First-principles data

formula & symmetry & case & method & remark & volume [Å³/atom] & measured \\
\hline
TiTaGeSi3 & C222 & - & PET-OMat-S (machine-learned potential) & - & 14.9 & - \\
VWN2 & Pmn21 & - & r2SCAN & - & 11.3 & - \\
Sr2CuTeO6 & I4/m & - & MACE-MPA-0 (machine-learned potential) & - & 13.1 & volume = 12.49 Å³/atom (diffraction) \\
Nb2CAs & Pmc21 & at 4.5 gigapascals & r2SCAN & - & 15.7 & - \\
In6PAs5 & Cm & - & GFN1-xTB (tight binding) & - & 27.8 & - \\
InGaBi2 & P-4m2 & - & LDA & - & 33.5 & - \\
ZnSiN2 & P3m1 & (11-20) plane strained biaxially by +3% & PET-MAD-S 1.6 (machine-learned potential) & - & 10.9 & - \\
marcasite FeS2 & Pnnm & (001) plane strained biaxially by -1% & LDA & - & 12.6 & unstrained FeS2 (Pnnm): volume = 13.61 Å³/atom (diffraction) \\
CaMnFeP2 & I-4m2 & (001) plane strained biaxially by +1% & PET-OMat-S (machine-learned potential) & - & 14.9 & - \\
zinc-blende AlN & - & - & PBEsol & - & 10.5 & AlN (P63mc): volume = 10.43 Å³/atom (diffraction) \\
Al2NP & P3m1 & (10-10) plane strained biaxially by -2.25% & r2SCAN & - & 14.5 & - \\
In8N7P & Cm & - & SevenNet-l3i5 (machine-learned potential) & - & 17.2 & - \\
ZnGeO3 & C2/c & - & PET-OMat-S (machine-learned potential) & - & 12.5 & - \\
Si2GeSn & P3m1 & under uniaxial strain of +0.8% in the [11-20] direction & PBEsol & - & 24.1 & - \\
Mn3SO6 & R-3 & - & CHGNet 0.3.0 (machine-learned potential) & not the ground state & 11.0 & - \\
LaYAl2O6 & R32 & (0001) plane strained biaxially by +2% & PET-MAD-S 1.6 (machine-learned potential) & - & 10.9 & - \\
Nb6CP5 & P2/m & - & revPBE & - & 15.8 & - \\
NiTi & P21/m & - & RPBE & - & 14.3 & volume = 13.68 Å³/atom (diffraction) \\
C5SnN8 & I-4 & at 6 gigapascals & MACE-MPA-0 (machine-learned potential) & - & 9.2 & - \\
NaC & I41/acd & - & LDA & - & 16.6 & volume = 18.12 Å³/atom (diffraction) \\
GeAs2S2Te2 & Imm2 & at 4 gigapascals & r2SCAN & - & 23.2 & - \\
Na2HCl & R-3m & +0.5% biaxial strain in the (10-10) plane & PET-OMat-S+D3(BJ) (machine-learned potential) & - & 17.9 & - \\
SnSi3 & P-4m2 & - & PBEsol & - & 23.2 & - \\
CuSe & F-43m & - & SevenNet-l3i5 (machine-learned potential) & - & 20.6 & CuSe (P63/mmc): volume = 19.31 Å³/atom (diffraction) \\
Ge & - & - & GFN1-xTB (tight binding) & - & 24.4 & volume = 22.64 Å³/atom (298 K, diffraction) \\
BaAl2SnO6 & R32 & at 5 gigapascals & rigid-ion Morse (force field) & - & 10.7 & - \\
InAlN2 & R-3m & - & PET-MAD-S 1.6 (machine-learned potential) & - & 10.4 & - \\
In2ScAlO6 & P4/mmm & - & MACE-MPA-0 (machine-learned potential) & - & 12.0 & - \\
TeSi3O8 & C2 & - & MACE-MPA-0 (machine-learned potential) & - & 16.4 & - \\
Ag2Li4BiSb & P4/nmm & under uniaxial strain of +0.5% in the [100] direction & PBEsol & - & 17.8 & - \\
GeC4Si3 & P3m1 & at 5 GPa & CHGNet 0.3.0 (machine-learned potential) & - & 10.8 & - \\
tetragonal BaTiO3 & - & - & r2SCAN & - & 12.9 & volume = 12.85 Å³/atom (diffraction) \\